First-principles data

With PBEsol+D3(BJ), we obtain for a sheet of CuI (uniaxial strain εyy = +1.5%, y in-plane and ⊥ shortest lattice vector) an electron affinity (EA) of 2.56 eV.
With DFT-PBEsol, we obtain for HgTe in P3221 (at 1 GPa) a calculated Eg of 0.36 eV. Measurements on HgTe (F-43m) at ambient pressure find a band gap of 0.0 eV (300 K).
With DFT-r2SCAN, we obtain for Al3As2Sb in C222, No. 21 a ρ_calc of 3.909 g/cm^3, an average distance from each atom to its closest neighbor of 2.504 Å, an a-axis lattice constant of 5.847 Å, a b lattice parameter of 17.52 Å and a unit-cell parameter c of 5.849 Å.
With DFT (LDA), we obtain for Ga7CCl12 in R-3, No. 148 an atomic volume of 19.8 Å^3/atom.
With DFT-PBEsol, we obtain for tetragonal SnSrO3 ((100) plane strained biaxially by +3%) (remark: doubtful: two programs disagree under PBEsol) a strain energy Es of 19.17 meV/atom.
Calculations on Pt3TeSe5 in Cm, No. 8 ((010) plane strained biaxially by +0.8%) with PBE+D3(BJ) yield an a-axis lattice constant of 11.86 Å, a b lattice parameter of 3.807 Å, a unit-cell parameter c of 8.267 Å, a ρ_calc of 9.859 g/cm^3, an average distance from each atom to its closest neighbor of 2.549 Å and a minimum first-shell distance around Te of 2.639 Å.
Calculations on a sheet of NbSeI2 (biaxial in-plane strain ε = +2.4%) with DFT-PBE yield an IP of 5.13 eV.
Calculations on HgLu in Pm-3m, No. 221 (constrained to the LaHg lattice) with DFT-PBEsol yield a density of states within about 0.2 eV of the Fermi energy of 0.716 states/eV per atom, an average band velocity magnitude at EF of 5.477 10⁵ m/s, an orientationally averaged unscreened plasma frequency of 4.981 eV and a ρ × λ (directional average) of 13.00 10⁻¹⁶ Ω m².
Calculations on InBP2 in P-4m2, No. 115 with SevenNet-0 (machine-learned potential) (remark: without LO-TO splitting) yield a maximum zone-center phonon frequency (no LO-TO splitting) of 606 cm⁻¹.
Calculations on VWN2 in Pmm2, No. 25 with DFT-PBEsol yield a transverse sound velocity vt of the polycrystalline aggregate of 4.574 km/s and a ΘD (elastic) of 718.1 K.
Calculations on Cs2Rb2PBr in R-3m, No. 166 with PET-MAD-S 1.6 (machine-learned potential) (remark: without LO-TO splitting) yield a maximum zone-center phonon frequency (no LO-TO splitting) of 178 cm⁻¹.
Calculations on InGdN2 in R-3m, No. 166 with DFT-PBE yield an atomic volume of 14.2 Å^3/atom.
With SevenNet-l3i5 (machine-learned potential), we obtain for SbMnO3 in P6_3/mmc, No. 194 an elastic constant C44 of 68.46 GPa.
With PET-OMat-S (machine-learned potential), we obtain for Ta5ZrC6 in P-3m1, No. 164 an elastic constant C44 of 214.9 GPa, a Poisson's ratio νH in the Hill approximation of 0.241, a polycrystalline longitudinal elastic wave velocity vl of 6.457 km/s, a transverse sound velocity vt of the polycrystalline aggregate of 3.774 km/s and a ΘD (elastic) of 552.3 K.
With DFT-PBEsol, we obtain for ZrSi3C2Ge2 in P3m1, No. 156 an atomic volume of 14.9 Å^3/atom.
Calculations on zincblende CdS in F-43m, No. 216 with DFT-r2SCAN yield an atomic volume of 25.5 Å^3/atom. When it is measured, the volume is 24.81 Å³/atom (diffraction).
With GFN1-xTB (tight binding), we obtain for zinc-blende InAs in F-43m (+4.5% shear strain between [001] and [110]) a lowest optical phonon frequency at Γ (imaginary shown as negative) of 226.0 cm⁻¹.
With DFT (LDA), we obtain for WMoO6 in Pm (+1% biaxial strain in the (001) plane) a calculated Eg of 1.36 eV.
Calculations on CoNiSn2 in P4/mmm with DFT (LDA) yield a magnetic moment per atom of 0.08 μB per atom.
Calculations on a sheet of NbMoTe4 (+0.5% biaxial strain in its plane) with DFT-PBEsol yield a work function of 4.90 eV.
Calculations on Sn3CuHf5 in P6_3/mcm, No. 193 with SevenNet-l3i5 (machine-learned potential) yield an atomic volume of 20.7 Å^3/atom.
Calculations on LuMgAlC2 in P-4m2 with DFT-PBE yield a me* of 0.28 m0.
Calculations on TlCl in Cmcm, No. 63 ((100) plane strained biaxially by +1%) with DFT-PBE (remark: doubtful) yield a me* of 0.33 m0. In the lab, unstrained TlCl (Pm-3m) shows an electron mass of 0.56 m_e (polaron mass, cyclotron resonance).
With DFT-PBEsol, we obtain for AlGa2As3 in Imm2, No. 44 ((001) plane strained biaxially by +1.6%) a calculated Eg of 0.64 eV.